formula & space group & case & functional & remark & result & expt. \\
\hline
monoclinic NbTa2Te4 & Pm & - & DFT (LDA) & doubtful: it includes the strain energy of another functional's geometry & formation enthalpy -0.35 eV atom⁻¹ & - \\
trigonal BiCaCsBr6 & P-31m & - & DFT-HSE06 & - & energy relative to the P312 ordering 70.56 meV atom⁻¹ & - \\
orthorhombic Ni4PtCoW6 & Amm2 & - & DFT-HSE06 & doubtful: it includes the strain energy of another functional's geometry & formation enthalpy 0.19 eV atom⁻¹ & - \\
orthorhombic zinc aluminate & Cmcm & - & DFT-PBEsol & - & atomic volume 8.7 Å^3/atom & ZnAl2O4 (Fd-3m): volume = 9.44 Å³/atom (diffraction) \\
monoclinic CdZn3Hg2Mg2S8 & Pm & - & PET-OMAD-S (machine-learned potential) & - & formation enthalpy -0.77 eV atom⁻¹ & - \\
CsMgBiBr6 & P-31c & - & DFT-r2SCAN & - & calculated smallest valence-to-conduction band gap at the same k-point 4.046 eV & - \\
hexagonal Al2Li3La & P6/mmm & - & DFT-HSE06 & - & lowest optical phonon frequency at Γ (imaginary shown as negative) 79.46 1/cm & - \\
tetragonal Sn2Co4CuMn & P4/mmm & +1.5% (001) biaxial strain, out-of-plane dimension fixed & HISS & doubtful: it relaxed to a cell whose proportions differ from the given one's by over 8% & near-Fermi-level density of states (DOS, window half-width ≈ 0.4 eV) 0.286 states/eV per atom; spin polarization P close to the Fermi level -32.26 %; highest spin moment of any atom 4.329 μB; energy relative to the unstrained structure 6.614 meV atom⁻¹; average in-plane normal stress (+ tensile, − compressive) 1.564 GPa & - \\